DFT results

When a 2D form of S3 Sb2 (Pnma) (1 layer) is calculated with PBE+D3(BJ), the ionization potential (IP) is 5.39 eV.
We ran PBEsol on hexagonal Li3Sb (P63/mmc) and found that its mh* (harmonic average over directions) is 0.436 m₀ and its highest Gamma-point phonon wavenumber of the calculated cell is 428.0 1/cm.
We ran rev-vdW-DF2 on ordered SnZr₀.₅Ti₀.₅S₄ (P2/m) (remark: doubtful: it includes the strain energy of another functional's geometry) and found that its ΔHf is -0.97 eV per atom.
We ran PBE on a (001)-oriented surface of cadmium tin oxide (CdSnO₃) (C2/m) (14.4 Å film) and found that its surface energy γ is 0.83 J m⁻².
When Nb₂Co₂SnPb intermetallic (P4̄m2) is calculated with PBEsol, the theoretical density is 10.01 g/cm^3, the avg. NN distance rNN is 2.563 Å, the average distance from Sn to its 4 nearest neighbors is 2.551 Å and the average distance from Pb to its 4 nearest neighbors is 2.588 Å.
We ran PBE on a (100)-oriented surface of tin magnesium oxide (SnMgO₂) (P4/nmm) (4.7 Å film) and found that its WF is 4.42 eV.
We ran PBEsol on EuF2 (Fm-3m) and found that its maximum local spin moment is 6.662 μB.
When a neutral P vacancy in SnCuPF (P4/mmm) (32-atom cell) is calculated with r2SCAN, the electronic DOS in a window of about ±0.4 eV centered on the Fermi energy is 0.156 states/eV per atom.
When ordered In₀.₅Ga₀.₅As (P3m1) is calculated with PBE+D3(BJ) (remark: doubtful: it includes the strain energy of another functional's geometry), the ΔHf is -0.21 eV per atom.
We ran HSE06@PBE on a sheet of InTe (P63/mmc) (1 layer) and found that its computed Eg (direct) is 2.275 eV. When InTe (P63/mmc) is measured, the band gap is 2.1 eV (film, 1 layer, scanning tunnelling spectroscopy).
When hafnium tungsten carbide (HfWC) (P3m1) is calculated with PBEsol, the single-crystal elastic constant C13 is 144.6 GPa, the single-crystal elastic constant C33 is 474.8 GPa, the single-crystal elastic constant C44 is 105.4 GPa, the polycrystalline Poisson's ratio ν (Hill average) is 0.300, the polycrystalline longitudinal elastic wave velocity vl is 5.199 km/s and the shear sound speed (polycrystalline) is 2.778 km/s.
We ran PBE+U on barium lead titanium oxide (BaPbTi₂O₆) (P4mm) (remark: doubtful: it includes the strain energy of another functional's geometry) and found that its mixing enthalpy with respect to P4mm PbTiO₃ and P4mm BaTiO₃ is 7.012 meV atom⁻¹.
When the (11-20) surface of Cd2MgS3 (P3m1) (6.1 Å film) is calculated with SevenNet-0 (machine-learned potential), the surface energy γ is 0.47 J m⁻².
When Pt₂Co₃Ni₃ intermetallic (C2/m) is calculated with r2SCAN (remark: doubtful: it includes the strain energy of another functional's geometry), the ΔHf is -0.05 eV per atom.
When Al substituting for Si in orthorhombic MgSiN2 (Pna21) (25% Al) is calculated with PBEsol, the unit cell dimension a is 5.388 Å, the lattice parameter b is 6.502 Å, the c-axis length is 5.010 Å, the average distance from the impurity site to the 4 nearest atoms is 1.872 Å and the volume change per atom is 2.925 %.
When Pb replacing In (PbIn) (site 5 of 5) in ordered InAs₀.₆Sb₀.₄ (R3m) (20% Pb) is calculated with PBEsol, the computed ε(lowest unoccupied) − ε(highest occupied) is 0.000 eV.
We ran PBEsol on a (101̄0)-oriented surface of zirconium vanadium nitride (ZrV₂N₃) (P3̄m1) (5.2 Å film) and found that its avg. NN distance rNN is 1.901 Å, its slab thickness d between the centres of the outermost atoms is 4.170 Å and its shortest interatomic distance is 1.847 Å.
We ran PBE+D3 on the (010) surface of InAlN2 (Pna21) (16.6 Å film) and found that its computed Eg (direct) is 1.416 eV. In experiments on Al0.5In0.5N (alloy, wurtzite, P63mc), the optical gap is 2.56 eV (film, sputtered on sapphire, degenerate n-type 10^20-10^21 cm-3, Burstein-Moss shifted).
When I replacing Te (ITe) in ordered MgS₀.₇₅Te₀.₂₅ (P3m1) (1 in 4) is calculated with PBEsol (remark: doubtful: the moment doesn't fit the electron count, so bands are partly filled on this k-mesh), the total spin magnetic moment of the cell is 0.895 μB and the maximum local spin moment is 0.018 μB.
When LiAg₂Cd intermetallic (Fm3̄m) is calculated with PBE+D3, the electronic DOS in a window of about ±0.2 eV centered on the Fermi energy is 0.311 states/eV per atom and the avg. Fermi velocity vF is 11.55 10⁵ m/s.
We ran PBE on MnP-type IrSi and found that its electronic DOS in a window of about ±0.2 eV centered on the Fermi energy is 0.371 states/eV per atom.
When Bi1 In2 Sb1 (P2₁/m) is calculated with SCAN (remark: doubtful), the electronic DOS in a window of about ±0.2 eV centered on the Fermi energy is 0.242 states/eV per atom.
When ordered YTa₀.₅Nb₀.₅O₄ (C222) is calculated with PBEsol, the computed band gap is 2.22 eV.
When the (11-20) surface of HgSnN2 (R3m) (5.4 Å film) is calculated with PBEsol, the surface energy γ is 0.91 J m⁻².